TaIn2 in P6222, on the lattice of TaSn2 | r2SCAN | mean nearest-neighbour (NN) spacing 2.900 Å | mean distance between the indium site and the 10 closest atoms 3.030 Å
C22H2F10O2Se3 in P-1 | MS1 (remark: doubtful: it includes the strain energy of another functional's geometry) | formation enthalpy -0.39 eV atom⁻¹
rock-salt stannous telluride in Fm-3m, cubic, uniaxial strain ε = +1.5% along [111] | TM | cell volume per atom 31.1 A^3/atom [measured: unstrained SnTe (Fm-3m): volume 31.55 Å³/atom (diffraction)]
FeIn5 in I4/mcm, tetragonal | r2SCAN | formation enthalpy 0.09 eV atom⁻¹
ordered In0.5Ga0.5S0.5Se0.5 in R3m, rhombohedral, +1.6% (0001) biaxial strain | r2SCAN0 | calculated electronic band gap 2.12 eV
C4N5Se3 in P-1 | HSE06+D3(BJ) | DOS within ~0.4 eV of E_F 0.157 states/eV per atom
BaRhO6Br in P312, on the lattice of BaRhO6I | B1WC | calculated electronic band gap 1.60 eV
Ti3S4Te2 in P-3m1, trigonal | mBEEF | DOS within ~0.2 eV of E_F 0.354 states/eV per atom
Mn4Si7 in P-4c2, -0.8% uniaxial strain along [001] | HSE06 | electron effective mass 1.50 m_e
ordered Ga0.8Al0.2As0.2P0.8 in Imm2, orthorhombic, sheared by +4.5% between the [100] and [010] axes | PET-OMAD-S (machine-learned potential) | E_strained − E_unstrained 3.811 meV/atom | shear stress σ_s 1.307 GPa
ScNi2InN in P4/mmm | BEEF-vdW | cell volume per atom 14.1 A^3/atom
CuAg7 in Fm-3m, cubic, -1% (100) biaxial strain | PBEsol | cell volume per atom 15.9 A^3/atom
Fe7Co2 in P-3m1, trigonal, +1% (0001) biaxial strain | PBEsol | net spin moment 2.30 μB/atom
Si5C3 in P-4m2, tetragonal, 3 GPa | PBEsol (remark: doubtful) | DOS within ~0.2 eV of E_F 0.240 states/eV per atom
SnTiO3 in R-3c, rhombohedral | HSE06 | formation enthalpy -2.26 eV atom⁻¹
Ti3Ag3Au in Cmcm, orthorhombic, 56% unlike-species pairs, Cmcm ordering | PBEsol | formation enthalpy -0.16 eV atom⁻¹
C2N4O4Te3 in C2/c, monoclinic, uniaxial strain ε = -1.2% along [010] | HSE06+D3 | unit-cell edge length a 14.39 Å | b lattice parameter 9.032 Å | cell parameter along the c axis 9.233 Å | calculated density 3.598 g/cm3 | mean nearest-neighbour (NN) spacing 1.506 Å | distance from oxygen to the closest atom in its first coordination shell 1.227 Å
Ti3Rh in Cmcm, orthorhombic | PET-OMat-S (machine-learned potential) (remark: without LO-TO splitting) | maximum zone-center phonon frequency (no LO-TO splitting) 281 cm-1
C12H10Cl2HgN2O4 in P-1, triclinic, -4.5% (001) biaxial strain | rVV10 | E_strained − E_unstrained 4.094 meV/atom | mean in-plane stress (negative in compression) -1.403 GPa
Mg2SiS4 in P-3m1 | PBEsol | C13 32.71 GPa | C33 146.1 GPa | C44 28.90 GPa | Voigt-Reuss-Hill Poisson ratio ν_VRH 0.291 | longitudinal wave velocity of the polycrystalline aggregate 6.138 km/s | transverse wave speed c_T in a polycrystalline solid 3.334 km/s
ZrSi6C3Ge4 in Cm | PBEsol | calculated density 4.605 g/cm3 | mean nearest-neighbour (NN) spacing 2.127 Å | unit-cell edge length a 10.94 Å | b lattice parameter 3.065 Å | cell parameter along the c axis 12.62 Å | angle between the a and c axes of the conventional cell 92.68 °
PdSn4 in Ccce, orthorhombic, uniaxial strain ε = +3% along [100] | vdW-DF-C09 | DOS within ~0.2 eV of E_F 0.396 states/eV per atom | uniaxial stress σ (positive in tension) 1.946 GPa
La3Rh2ZnGa2 in Amm2, orthorhombic | HSE06 | calculated electronic band gap 0.00 eV
Ti5Mo4Ni in P4/mmm, tetragonal | MS1 (remark: doubtful: it includes the strain energy of another functional's geometry) | formation enthalpy -0.12 eV atom⁻¹